With TM, we obtain for Na4MgSi2Se6 (C2) a computed maximum gap around the Fermi energy of 3.013 eV and a computed ε(lowest unoccupied) − ε(highest occupied) of 3.013 eV. As measured, it has a band gap of 2.85 eV (monoclinic).

With HSE06+D3(BJ), we obtain for substitutional scandium on the copper site in CuSiO3 (Pmma) (8.33% Sc substitution) (remark: not the ground state) a computed maximum gap around the Fermi energy of 3.075 eV, a computed ε(lowest unoccupied) − ε(highest occupied) of 0.097 eV, a total spin magnetic moment of the cell of 10 Bohr magnetons and a largest on-site spin moment of 0.775 Bohr magnetons. Measurements on undoped CuSiO3 (dehydrated dioptase, R-3) find a band gap of 3.52 eV (powder, 300 K, UV-VIS reflectance).